First-principles data

compound  symmetry  case  expt.  theory  remark  result
wurtzite CdSe  P63mc  +1% uniaxial strain along [1-100]  unstrained CdSe (P63mc): volume = 28.05 Å³/atom (diffraction)  BEEF-vdW  -  volume 30.7 Å³ per atom
MgHg3S2Se2  R3m  -  -  SG4  -  elastic constant C44 12.70 GPa; Poisson's ratio (Hill average) 0.375; longitudinal speed of sound in a polycrystal 3.302 km/s; transverse speed of sound in a polycrystal 1.475 km/s; elastic Debye temperature 166.3 K
vanadium ruthenium silicide (VRu2Si)  Fm-3m  -  -  LDA  not the ground state  lowest optical phonon at the zone centre (negative if imaginary) 226.9 cm⁻¹
Mg2YCo2 intermetallic  I4/mmm  -  -  HISS  doubtful: it relaxed to a cell whose proportions differ from the given one's by over 8%  density of states within about 0.2 eV of the Fermi level 0.509 states/eV per atom; spin polarisation near the Fermi level -5.37 %; largest spin moment on one atom 2.088 μB
SrBe2P2  I4/mmm  -  -  PBEsol  -  shear modulus (Hill average) 42.30 GPa; Young's modulus (Hill average) 106.8 GPa; elastic constant C11 184.0 GPa; elastic constant C12 12.82 GPa; elastic constant C13 38.63 GPa
lithium uranium oxide (Li3UO4)  I4/mmm  -  -  TASK  -  calculated band gap 0.98 eV
LaNiZnAl  R3m  -  -  r²SCAN+rVV10  -  calculated band gap 0.00 eV
ScAlSe2O6F2  Pm  -  -  SevenNet-0 (machine-learned potential)  without LO-TO splitting  top optical phonon 854 cm⁻¹
ZrV5W2  I4/mmm  -  -  PBEsol  -  elastic constant C33 301.8 GPa; elastic constant C44 25.40 GPa; Poisson's ratio (Hill average) 0.404; longitudinal speed of sound in a polycrystal 5.045 km/s; transverse speed of sound in a polycrystal 2.029 km/s; elastic Debye temperature 280.3 K
ScClI2  C2/m  -  -  r²SCAN+D3(BJ)  -  hole mass (harmonic mean over directions) 0.835 m_e
lanthanum zirconium bismuth oxide (LaZrBiO6)  P312  -  -  PBEsol  without LO-TO splitting  top optical phonon 615 cm⁻¹
YAsO3  R3m  -  -  TASK  -  calculated band gap 5.91 eV